ZrB12 (Fm-3m): calculated and measured properties

C44: calculated: DFT (PBE) 253 GPa; HSE06 hybrid DFT 271 GPa; BEEF-vdW 255 GPa; r²SCAN+D3 273 GPa; PBE0 271 GPa; r²SCAN+rVV10 269 GPa; DFT (PBEsol) 258 GPa; rev-vdW-DF2 253 GPa; DFT-LDA 267 GPa; BLYP 243 GPa; RPBE 247 GPa; optB88-vdW 250 GPa; vdW-DF3-opt2 254 GPa; r2SCAN meta-GGA 268 GPa | lab: 265 GPa (low-temperature measurement)
Highest zone-center phonon (calculated without LO-TO splitting): calculated: PET-OMat-S (machine-learned potential) 1109 cm⁻¹; SevenNet-0 (machine-learned potential) 1089 cm⁻¹; HISS 1158 cm⁻¹; DFT (PBEsol) 1101 cm⁻¹; CHGNet 0.3.0 (machine-learned potential) 921.9 cm⁻¹; HSE06 hybrid DFT 1126 cm⁻¹; PBEsol+D3(BJ)-ATM 1123 cm⁻¹; r2SCAN meta-GGA 1097 cm⁻¹ | lab: 1090 cm⁻¹ (single crystal, polarised Raman scattering)
Volume: calculated: SCAN 7.73 Å³/atom; r²SCAN+D3 7.69 Å³/atom; DFT-LDA 7.492 Å³/atom; r²SCANh 7.74 Å³/atom; DFT (PBE) 7.79 Å³/atom; HSE06 hybrid DFT 7.689 Å³/atom; r²SCAN+SOC 7.767 Å³/atom; SevenNet-0 (machine-learned potential) 7.834 Å³/atom; r2SCAN meta-GGA 7.77 Å³/atom; PBEsol, at 300 K with vibrations, on the crystal relaxed again in that 7.79 Å³/atom; vdW-DF2 7.98 Å³/atom; PBE0 7.69 Å³/atom; DFT (PBEsol) 7.681 Å³/atom; PBEsol+D3(BJ)-ATM 7.568 Å³/atom | lab: 7.81 Å³/atom (140 K, diffraction); 7.82 Å³/atom (293 K, diffraction)